First-principles data

[HSE12] Sb₂S₂Se in R3̄m, external pressure of 3 GPa: theoretical E_g = 0.7 eV; vs measured: Sb2S2Se (alloy, Pnma): band gap = 1.42 eV (film, optical transmission)
[SCAN+rVV10] PbSrO₂ in Pmc2₁: CBM effective mass = 0.33 mₑ
[BLYP] In₂K₃Br₅ in I4/mmm: E_f = -1.7 eV per atom
[r2SCAN] HfK₂BaSe₃S in P1: E_f = -1.8 eV per atom
[PBEsol] B2NP in Pmn21: Θ_D (elastic) = 1271 K, hole effective mass (harmonic mean over directions) = 0.372 mₑ
[r2SCAN+D3(BJ)] Au4Si in I-42m: E_f = 0.0 eV per atom
[r2SCAN] SnHg₂GeP₄ in I4̄: lattice constant a = 5.819 Å, lattice parameter c = 11.29 Å, density = 6.224 g cm⁻³, nearest-neighbor distance averaged over all atoms = 2.421 Å, average nearest-neighbor distance around P (CN = 4) = 2.498 Å
[r2SCAN] Al₂Zr in P6/mmm, uniaxially strained by -4.5% along [11̄00] (remark: doubtful): strain energy = 24.20 meV/atom
[SevenNet-0 (machine-learned potential)] AgZn2BO4 in I-42m: E_f = -1.5 eV per atom
[WC] VCdCu₂S₂Se₂ in Fmm2: DOS near E_F (about ±0.2 eV) = 0.369 states/eV per atom, spin polarisation in the vicinity of the Fermi level = 99.97 %, maximum atom-resolved spin moment = 1.209 μ_B
[HSE06] CuAuAgSbS₄ in P222: E_f = 0.0 eV per atom
[DD-r2SCANH+SOC] V₂PbO₆ in C2/m: theoretical E_g^dir = 3.639 eV; vs measured: V2PbO6 (Pnma): band gap = 2.6 eV
[PET-OMat-S (machine-learned potential)] ZnCu₂I₄ in P4̄2m: Voigt–Reuss–Hill shear modulus = 12.17 GPa, VRH-averaged elastic modulus E = 31.10 GPa, single-crystal elastic constant C11 = 33.37 GPa, single-crystal elastic constant C12 = 17.68 GPa, single-crystal elastic constant C13 = 18.80 GPa, single-crystal elastic constant C33 = 32.49 GPa
[rVV10] Co₃Si in P6₃/mmc, uniaxially strained by +1.2% along [0001]: volume per atom = 11 Å3/atom
[HSE06] Sc2CO in R-3m: theoretical E_g^dir = 1.328 eV
[r2SCAN] CoYBN in P4/nmm: theoretical E_g = 0.0 eV
[PET-OMAD-S (machine-learned potential)] NaBeP in P-6m2: single-crystal elastic constant C44 = 16.85 GPa, Poisson's ratio (Hill) = 0.211
[r2SCAN-L] Al₅NiRu₄ in P4/mmm: volume per atom = 13 Å3/atom
[PBEsol+DMFT] Hf2Nb2Ga in I4/mmm: theoretical E_g = 0.0 eV
[PET-MAD-S 1.6 (machine-learned potential)] ZnCd₃Mg₂Se₆ in P4̄m2 (remark: without LO-TO splitting): highest phonon wavenumber at q = 0 (without LO–TO splitting) = 328 cm^-1
[PBEsol] Ga₇NSb₆ in I4̄m2: volume per atom = 25 Å3/atom
[r2SCAN] chalcostibite CuSbS₂ in Pnma, uniaxially strained by -0.5% along [001]: maximum distance from Sb to its first-shell neighbors = 2.586 Å, average transverse strain = 0.114 %
[r2SCAN] BiCuAg in F4̄3m: DOS near E_F (about ±0.4 eV) = 0.357 states/eV per atom, highest Γ-point phonon frequency of the simulation cell = 160.2 cm^-1
[BEEF-vdW] AlGa₂In₂N₅ in R3m: volume per atom = 13 Å3/atom
[PBEsol] Sn4Te5 in I4/m: lowest zone-center optical phonon frequency (negative if imaginary) = -29.37 cm^-1
[HISS] Pd₂Fe₂Cr in I4/mmm (remark: doubtful: the cell isn't fully relaxed): net magnetic moment μ = 2.4 μB/atom
[r2SCAN] Al3InSi2O10 in Pnn2, on the lattice of Al3GaSi2O10: theoretical E_g^dir = 5.064 eV
[PBEsol+SOC] BiLi₂K in Pmmn: volume per atom = 28 Å3/atom
[RS-DDH] RbCsTe in F4̄3m: theoretical E_g^dir = 3.730 eV
[MACE-MPA-0 (machine-learned potential)] BeO in I4/m: E_f = -2.8 eV per atom; vs measured: BeO (wurtzite, P63mc): formation enthalpy = -609.6 kJ/mol (298 K)
[MS-B86bl] SnNiAg₂ in P4/mmm: volume per atom = 16 Å3/atom
[HISS] Cd4Zn3S5Te2 in R3m, at 3 GPa: theoretical E_g = 0.8 eV